Q: What does DFT-LDA give for the (100) Ge4MnTa surface (space group C2/m, No. 12) (film thickness 16.3 Å)?
A: The net spin moment is 0.18 μ_B/atom.

Task: estimate the GGA-PBEsol result for the (11-20) GeSi5 surface (space group P3m1, No. 156) (hydrogen-terminated film, 3.9 Å thick).
Answer: ionization potential (IP) 5.04 eV

Task: estimate the GGA-PBEsol result for the (10-11) surface of PtTe (space group R-3m) (10.1 Å film) (remark: doubtful).
Answer: N(E) within ~0.2 eV of E_F 0.526 states/eV per atom

Q: What does HSE give for CoSSb (space group P2_13, No. 198)?
A: The calculated electronic band gap is 1.31 eV.
When CoSSb (pararammelsbergite type, Pbca) is measured, the band gap is 0.5 eV (thermal gap, from data above 600 K, resistivity vs temperature).

Task: estimate the optB88-vdW result for a neutral S-on-Cl antisite in NbS2Cl2 (space group C2/m) (30-atom cell).
Answer: net spin magnetisation per cell 1 Bohr magnetons and maximum atom-resolved spin moment 0.371 Bohr magnetons

Task: estimate the SevenNet-l3i5 (machine-learned potential) result for tin substituting for zirconium in HfS2Si2Zr (space group P4mm, No. 99) (1 out of 4).
Answer: ΔE_sub 4.06 eV

Task: estimate the PW91 result for a neutral magnesium antisite on the hafnium site in B4HfMg (space group Pmmm, No. 47) (24-site supercell).
Answer: N(E) within ~0.4 eV of E_F 0.190 states/eV per atom

Task: estimate the GGA-PBE result for the (001) rock-salt SeSn surface (space group Fm-3m, No. 225) (film thickness 15.0 Å).
Answer: electron affinity 3.71 eV
Experiment gives SeSn (orthorhombic (GeS-type, Pnma)) an electron affinity of 4.03 eV ((100) face, photoemission plus optical absorption).